First-principles data

## intermetallic Zr4NbGa3 (I4/mmm)
MACE-MPA-0 (machine-learned potential) results
cell volume per atom: 19.2 Å³ per atom

## cubic BaZrO3 (Pm-3m), -3% equibiaxial strain in (110)
TM results
cell volume per atom: 14.3 Å³ per atom
observed: unstrained BaZrO3 (Pm-3m): volume = 14.73 Å³/atom (diffraction)

## SrBa2PbTe4 (P2/m)
WC results
remark: doubtful
me*: 0.25 mₑ

## BaYPdNiO5 (P4mm), at 5 GPa
DFT-r2SCAN results
calculated E_gap: 0.00 eV